At the PBEsol level, beta-sodium disulfide ((0001) plane strained biaxially by +0.5%) (remark: doubtful) shows an average electronic part of the relative permittivity of 4.307 and a directionally averaged long-wavelength refractive index of 2.075.

According to RPBE+D3, GaBP2 (P-4m2) (using the AlBP2 cell parameters) (remark: doubtful) has an average electronic part of the relative permittivity of 10.66.

According to LDA, β-quartz beryllium fluoride has an average electronic part of the relative permittivity of 1.770, a directionally averaged long-wavelength refractive index of 1.330 and a Δn (ne − no) of 0.002. As measured, BeF2 (phase not stated) has a refractive index of 1.33 (at 590 nm).

According to r2SCAN, BaLiAgGeSe4 (I-4) (remark: doubtful) has an average electronic part of the relative permittivity of 5.953 and a directionally averaged long-wavelength refractive index of 2.440.

At the LDA level, wurtzite aluminum antimonide (P63mc) ((0001) plane strained biaxially by +1.5%) (remark: doubtful) shows an average electronic part of the relative permittivity of 11.80. When unstrained AlSb (zincblende, F-43m) is measured, the electronic permittivity is 9.88 (300 K).

According to PBE, tetragonal silver tantalate (using the NaTaO3 cell parameters) has an average electronic part of the relative permittivity of 6.886 and a directionally averaged long-wavelength refractive index of 2.624.

According to PBE, CdS (F-43m) (on the lattice of CdSe) (remark: doubtful) has an average electronic part of the relative permittivity of 6.908 and a directionally averaged long-wavelength refractive index of 2.628. In the lab, unstrained CdS (P63mc) shows an electronic permittivity of 5.32. In the lab, unstrained CdS (greenockite, P63mc) shows a refractive index of 2.506 (at 589 nm).

According to PBE, Cd2SSe (P3m1) (-3.6% biaxial strain in the (0001) plane, other dimensions held) (remark: doubtful) has an average electronic part of the relative permittivity of 6.901 and a directionally averaged long-wavelength refractive index of 2.627. As measured, Cd2SSe (alloy, P63mc) has a refractive index of 2.35 (film, transmission).

According to PBEsol, IrSbSe (Pca21) (on the lattice of IrSbS) (remark: doubtful) has an average electronic part of the relative permittivity of 16.53.

At the PBE+D3(BJ) level, WMoS3Se (P3m1) (uniaxial [0001] strain of -4.5%) (remark: doubtful) shows an average electronic part of the relative permittivity of 13.93 and a directionally averaged long-wavelength refractive index of 3.732.

According to LDA, AlN (Fm-3m) has an average electronic part of the relative permittivity of 5.048. As measured, AlN (P63mc) has an electronic permittivity of 4.6.

According to PBE, B1 magnesium selenide has an average electronic part of the relative permittivity of 6.616. When it is measured, the electronic permittivity is 5.95 (rock-salt).

According to PBE, Ga3AlP2As2 (Cm) (remark: doubtful) has an average electronic part of the relative permittivity of 11.32 and a directionally averaged long-wavelength refractive index of 3.364.

At the PBEsol level, zinc-blende boron arsenide shows an average electronic part of the relative permittivity of 9.875, a directionally averaged long-wavelength refractive index of 3.143 and a Δn (ne − no) of 0.000. Experimentally, BAs (F-43m) has a refractive index of 3.04 (zincblende, at 908 nm).

At the PBEsol level, hydrophilite (calcium chloride) ((010) plane strained biaxially by +2.4%) shows an average electronic part of the relative permittivity of 2.776 and a directionally averaged long-wavelength refractive index of 1.666. As measured, unstrained CaCl2 (hydrophilite, Pnnm) has a refractive index of 1.605 (at 589 nm).

According to PBEsol, HfPtSi (F-43m) ((110) plane strained biaxially by +2%) has an average electronic part of the relative permittivity of 16.05 and a directionally averaged long-wavelength refractive index of 4.006.

At the PBEsol+D3(BJ) level, Li3PO4 (Pmn21) (on the lattice of Li3VO4) shows an average electronic part of the relative permittivity of 2.516 and a directionally averaged long-wavelength refractive index of 1.586. Experiment gives unstrained Li3PO4 (Pmn21) a refractive index of 1.558 (at 589 nm, middle principal value, optical mineralogy).

According to PBEsol, K4ZnP2 (R-3m) (remark: doubtful) has an average electronic part of the relative permittivity of 4.733 and a directionally averaged long-wavelength refractive index of 2.175.

At the PBE+D3(BJ) level, Al2TeSe (R3m) (remark: doubtful) shows an average electronic part of the relative permittivity of 7.767 and a directionally averaged long-wavelength refractive index of 2.787.

According to PBE+D3(BJ), AlBNAs (P-6m2) (remark: doubtful) has an average electronic part of the relative permittivity of 11.92.

According to PBE, InGaAlP3 (Imm2) ((001) in-plane biaxial strain of +2%, no out-of-plane cell relaxation) (remark: doubtful) has an average electronic part of the relative permittivity of 10.40 and a directionally averaged long-wavelength refractive index of 3.224.

According to PBE, Lu2ZnS4 (Fd-3m) (remark: doubtful) has an average electronic part of the relative permittivity of 6.397 and a directionally averaged long-wavelength refractive index of 2.529.

According to r²SCAN+D3(BJ), Sc2InN3 (P-3m1) (+2% uniaxial strain along [0001], other dimensions held) has an average electronic part of the relative permittivity of 8.464, a directionally averaged long-wavelength refractive index of 2.909 and a Δn (ne − no) of -0.014.

According to PBE, tetragonal zirconium oxysulfide (P4/nmm) ((001) plane strained biaxially by +1%) (remark: doubtful) has an average electronic part of the relative permittivity of 10.27 and a directionally averaged long-wavelength refractive index of 3.205.